Calculated properties

[r2SCAN] tetragonal BeZnSnGeP₄ [#82]: hole mass (harmonic mean over directions) = 0.230 m_e, shear modulus (Hill average) = 54.35 GPa, Young's modulus (Hill average) = 133.6 GPa, elastic constant C11 = 131.9 GPa, elastic constant C12 = 56.01 GPa, elastic constant C13 = 56.63 GPa
[HSE06] TiSiC2 [P3m1], (11-20) surface, 4.9 Å film: electron affinity = 3.37 eV
[CHGNet 0.3.0 (machine-learned potential)] monoclinic Na₃ErCl₆ [#14]: volume = 25.8 Å³ per atom; vs observed: volume = 25.21 Å³/atom (diffraction)
[r²SCAN+SOC] hexagonal BaCuSn [#187], neutral Sn interstitial, 24-atom supercell, referenced to the pure elements (remark: doubtful: it includes the strain energy of another functional's geometry): formation energy = 0.05 eV
[r²SCAN+rVV10] wolframite-type NiMoO4 [P2/c], Zr substituting for Ni, 1 in 4 (remark: not the ground state): net spin moment of the cell = 4 μB, largest spin moment on one atom = 1.586 μB
[HSE06] monoclinic K₂AuIBr₄ [#12]: formation energy = -1.04 eV per atom
[HSE06] trigonal Zr₃Cr₈Al [#156], W dopant on a Zr site (next to 12 Cr and 4 Zr), 1 in every 9 substituted: substitution energy = 0.01 eV
[MEAM (force field)] tetragonal Pt₃Cu₄ [#139]: shear modulus (Hill average) = 55.26 GPa, Young's modulus (Hill average) = 150.2 GPa, elastic constant C11 = 277.1 GPa, elastic constant C12 = 153.6 GPa, elastic constant C13 = 150.0 GPa, elastic constant C33 = 185.9 GPa
[LDA+U] KMnO4 [Pnma], (001) surface, 7.4 Å film: ionization energy = 7.78 eV
[r²SCAN+D3(BJ)-ATM+SOC] Ba2AuCuAs2 [P-6m2], (11-20) surface, 6.6 Å film: electron affinity = 3.27 eV
[LDA] stannite Ag₂CdSnSe₄, Te dopant on a Se site, 1 in every 20 substituted (remark: doubtful: it includes the strain energy of another functional's geometry): substitution energy = 0.32 eV
[SOGGA11] triclinic Zr₂TaSe₆ [#2], As dopant on a Se site (next to 2 Ta and 1 Zr), 1 in every 24 substituted: density of states within about 0.4 eV of the Fermi level = 0.302 states/eV per atom